DFT results

Task: estimate the HSE06 result for the (001) face of cubic KF in Fm$\bar{3}$m (10.6 Å film).
Answer: calculated band gap 6.72 eV
When bulk KF (Fm-3m) is measured, the band gap is 10.8 eV.

Q: What does HSE06@PBE give for a sheet of BN in P-6m2 (4 layers)?
A: The calculated band gap is 5.68 eV.
In the lab, BN (P-6m2) shows an optical gap of 6.15 eV (nanostructure, 1 layer, 4 K, deep-UV reflectance contrast).

Q: What does r2SCAN0 give for monoclinic BiSb$_{3}$Te$_{6}$ in Pm?
A: The calculated band gap is 1.19 eV.
Experimentally, BiSb3Te6 (alloy, R-3m) has a band gap of 0.17 eV (FTIR absorption edge).

Task: estimate the HSE06@PBE result for orthorhombic K$_{2}$PdO$_{2}$ in Immm.
Answer: calculated band gap 3.19 eV

Task: estimate the PBE result for La2AuZn in P4/mmm.
Answer: calculated band gap 0.00 eV

Q: What does HSE06 give for orthorhombic SnGeSi$_{4}$ in Imm2?
A: The calculated band gap is 0.98 eV.

Q: What does PBE give for the (0001) face of D024 TiPd$_{3}$ (4.5 Å film)?
A: The calculated band gap is 0.00 eV.

Task: estimate the HSE06@PBE result for a sheet of beta-GaSe in P63/mmc (4 layers).
Answer: calculated band gap 1.83 eV
Experiment gives GaSe (P63/mmc) a band gap of 3.5 eV (film, doped, 1 layer, 77 K, scanning tunnelling spectroscopy).

Q: What does HSE06 give for the (100) surface of RuAl2 in I4/mmm (9.5 Å film)?
A: The calculated band gap is 0.00 eV.
Experiment gives bulk RuAl2 (Fddd) a band gap of 0.3 eV (polycrystal, 95% dense, Arrhenius fit of resistivity above 500 K).

Task: estimate the PBEsol result for TaNbO5 in Pmc21.
Answer: calculated band gap 2.67 eV

Task: estimate the HSE06@PBE result for the (100) surface of HfO2 in P42/nmc (5.4 Å film).
Answer: calculated band gap 4.30 eV
When bulk HfO2 (phase not stated) is measured, the band gap is 6.0 eV.

Q: What does r²SCAN give for the (001) face of monoclinic ordered CoGe$_{0.5}$Si$_{0.5}$ in P2$_{1}$ (13.7 Å film)?
A: The calculated band gap is 0.00 eV.